* CdBiO2I in I4mm: PBEsol (remark: without LO-TO splitting) ω_max(Γ) 445 cm-1
* zinc-blende GaSb in F-43m, +2.25% shear strain between [110] and [001]: BLYP (remark: without LO-TO splitting) ω_max(Γ) 195 cm-1; vs expt.: unstrained GaSb (zinc blende, F-43m): highest zone-centre phonon = 225.6 cm⁻¹ (Raman scattering)
* BaCaAu2Bi2 in P-3m1: r2SCAN (remark: without LO-TO splitting) ω_max(Γ) 173 cm-1
* KF3 in R-3m: PET-MAD-S 1.6 (machine-learned potential) (remark: without LO-TO splitting) ω_max(Γ) 465 cm-1